| compound | space group | case | measured | theory | remark | result |
|---|---|---|---|---|---|---|
| tetragonal strontium copper tellurate (Sr2CuTeO6) | #87 | +2.4% isotropic strain within the (001) plane | - | PBE+D3 | - | net moment 0.1 μB per atom |
| WO3 | P4/nmm | -2% biaxial strain in the (110) plane | - | SevenNet-l3i5 (machine-learned potential) | - | energy relative to the unstrained cell 19.89 meV/atom; mean in-plane stress, positive in tension -11.86 GPa |
| NaBiO3 | R3c | started as Cc | NaBiO3 (R-3): density = 6.5 g/cm³ (given as relative density) | r2SCAN | - | density 7.064 g/cm³; mean distance to the nearest neighbour 2.129 Å; lattice constant a 5.673 Å; shortest distance from Bi to another atom 2.088 Å |
| tetragonal Gd2Ge2Mg | #127 | +1.5% axial strain in the [001] direction | unstrained Gd2Ge2Mg (P4/mbm): volume = 22.77 Å³/atom (diffraction) | MACE-MPA-0 (machine-learned potential) | - | volume 23 Å³ per atom |
| YAlO3 | R-3c | - | - | PBE | doubtful | energy relative to the Pm-3m structure -115.2 meV/atom |
| rock-salt InN | Fm-3m | - | - | GFN1-xTB (tight binding) | - | shear modulus (Hill average) 71.65 GPa; Young's modulus (Hill average) 179.8 GPa; elastic constant C11 284.6 GPa; elastic constant C12 41.29 GPa; elastic constant C44 49.52 GPa; Poisson's ratio (Hill average) 0.255 |
| monoclinic ordered Hf0.5Zr0.5SiO4 | #12 | - | - | SevenNet-0 (machine-learned potential) | - | energy of formation -2.9 eV per atom |
| GeSiO4 | P21 | +0.75% biaxial strain in the (001) plane | - | PBEsol | doubtful | hole mass (harmonic mean over directions) 2.707 m_e |